| Formula | Symmetry | Case | Theory | V/N [Å3/atom] | lab value |
|---|---|---|---|---|---|
| VGeSi | Fdd2 | -0.75% uniaxial strain along [100] | r2SCAN | 13.4 | - |
| IrLi | #187 | - | revTPSS | 13.2 | volume = 13.36 Å³/atom (diffraction) |
| AuCdSb | #129 | - | CHGNet 0.3.0 (machine-learned potential) | 26.4 | - |
| CdPd | #187 | - | PBE | 17.9 | CdPd (P4/mmm): volume = 16.64 Å³/atom (diffraction) |